Benchmark for K2ZnCl4 (Pnma)

### Volume
| source | value | notes |
|---|---|---|
| measured | 27.97 Å³/atom | diffraction |
| r2SCAN+rVV10 | 27.43 Å³/atom | calculated |